Simulation summary

DFT (r2SCAN) run on calcium wolframate in I4_1/a finished: ΔH_f = -2.9 eV per atom; vs expt.: formation enthalpy = -387 kcal/mol (298 K)
DFT (r2SCAN) run on Ca2H2Sb in I4/mmm finished: calculated E_gap = 0.0 eV
DFT (r2SCAN) run on AsBeLi in P4/nmm finished: theoretical density = 3.47 g/cm^3, energy relative to the most stable decomposition products = -122 meV atom⁻¹, E_coh = 3.33 eV per atom; vs expt.: density = 3.41 g/cm³ (ZrSiS type, single crystal)
DFT (r2SCAN) run on InAl3 in Pm-3m finished: calculated E_gap = 0.0 eV
r2SCAN+rVV10 run on lithium zinc antimonide (1 1 0) surface in F-43m finished: ionization potential (IP) = 4.0 eV
DFT (r2SCAN) run on KLiS in P4/nmm finished: net spin moment = 0.0 Bohr magnetons per atom
PBEsol, Reuss's bound at 300 K run on rock-salt indium(II) telluride finished: PBEsol-calculated K_Reuss at room temperature = 44 GPa; vs expt.: bulk modulus = 69.7 GPa (6-coordinate)
DFT (PBE) run on ZrAl in P4/mmm finished: theoretical density = 5.08 g/cm^3, energy relative to the most stable decomposition products = 46 meV atom⁻¹, E_coh = 5.26 eV per atom, density of states at the Fermi level = 0.77 per eV per atom; vs expt.: ZrAl (Cmcm): density = 5.02 g/cm³ (X-ray density, Guinier X-ray diffraction)
DFT (r2SCAN) run on AsRbSr in P4/nmm finished: theoretical density = 3.46 g/cm^3, energy relative to the most stable decomposition products = 13 meV atom⁻¹, E_coh = 2.77 eV per atom
DFT (r2SCAN) run on lithium scandium oxide in I4_1/amd finished: cell volume per atom = 10 Å³ per atom
hybrid DFT (HSE06) run on AgCdLaP2 in P3m1 finished: calculated E_gap = 1.2 eV
Boltzmann equation in PBEsol run on CuS2Y in P3m1 finished: mean κ_L at room temperature (BTE, PBEsol) = 5.20 W/m-K
r2SCAN+rVV10 run on Cs2SnF6 in P-3m1 (remark: without LO-TO splitting) finished: top zone-centre optical mode = 561 cm⁻¹
DFT (r2SCAN) run on AlNi2Zr in Fm-3m finished: net spin moment = 0.0 Bohr magnetons per atom
r2SCAN+rVV10 run on BeSiTe4Tl2 in I-42m (remark: without LO-TO splitting) finished: top zone-centre optical mode = 432 cm⁻¹
DFT (r2SCAN) run on Bi2LaLi3 in P-3m1 finished: cell volume per atom = 25 Å³ per atom; vs expt.: volume = 24.06 Å³/atom (200 K, diffraction)
r2SCAN+rVV10 run on Ba2BiBr in R-3m finished: cell volume per atom = 42 Å³ per atom
PBEsol, quasi-harmonic to first order run on Heusler ScPd2Al in Fm-3m finished: orientationally averaged linear TEC α at room temperature (GGA-PBEsol) = 13.7 ppm/K, DFT-PBEsol average linear TEC in the range 300–1000 K = 14.3 ppm/K, GGA-PBEsol mean Grüneisen coefficient at room temperature = 2.32
r2SCAN, averaged at 300 K run on potassium metagallate in R-3m finished: direction-averaged hole mass = 2.05 m_e
DFT (r2SCAN) run on CeRbTe2 in R-3m finished: maximum local magnetic moment = 1.05 μB, volume magnetization μ_0M = 0.00 T, lowest energy among non-FM spin configurations, referenced to FM = -1 meV per magnetic atom
PBEsol, quasi-harmonic to first order run on β″-Al3Mg finished: orientationally averaged linear TEC α at room temperature (GGA-PBEsol) = 20.5 ppm/K, GGA-PBEsol mean Grüneisen coefficient at room temperature = 1.87
r2SCAN+D4 run on scandium oxyiodide in C2/m finished: net spin moment = 0.0 Bohr magnetons per atom
DFT (r2SCAN) run on Ba2BiO6Sc in Fm-3m (remark: without LO-TO splitting) finished: top zone-centre optical mode = 713 cm⁻¹
r2SCAN+rVV10 run on AgCl6Cs2Lu in Fm-3m finished: cell volume per atom = 29 Å³ per atom
r2SCAN+rVV10 run on Cs2I6KLu in Fm-3m finished: bulk modulus B_0 = 14 GPa
r2SCAN+rVV10, harmonic run on Cs2AgYBr6 in Fm-3m finished: lowest zone-centre optical mode frequency calculated with r2SCAN (negative if imaginary) = -12 cm⁻¹, highest zone-centre mode frequency from r²SCAN, neglecting LO–TO splitting = 202 cm⁻¹, lowest cell-doubling phonon frequency (r2SCAN, negative if imaginary) = -8 cm⁻¹, r2SCAN most negative phonon frequency (0 if no imaginary modes) = -12 cm⁻¹, highest phonon frequency calculated with r2SCAN = 233 cm⁻¹, octahedral rotation mode frequency (r2SCAN, negative means imaginary) = -12 cm⁻¹
PET-OMat, quasi-harmonic to first order (on a structure that the potential relaxed and DFT didn't) run on CeNiAl2 in Cmcm finished: mean linear thermal expansivity at room temperature calculated with a machine-learned force field (MLFF) = 8.1 ppm/K, MLIP-predicted mode-averaged Gruneisen parameter at room temperature = 0.79, MLIP-predicted coefficient of thermal expansion α_a at room temperature = 10.8 ppm/K, linear thermal expansion coefficient along the b axis at room temperature from a machine-learned potential = -10.6 ppm/K, MLIP-predicted c-axis CTE at room temperature = 24.2 ppm/K
DFT (r2SCAN) run on AsBaLi in P-6m2 finished: harmonic ρc_v(298 K) from r2SCAN = 1.40 MJ/(m³·K)
r2SCAN+rVV10 run on KMgAs in P63/mmc finished: theoretical density = 2.65 g/cm^3, energy relative to the most stable decomposition products = 149 meV atom⁻¹, E_coh = 2.64 eV per atom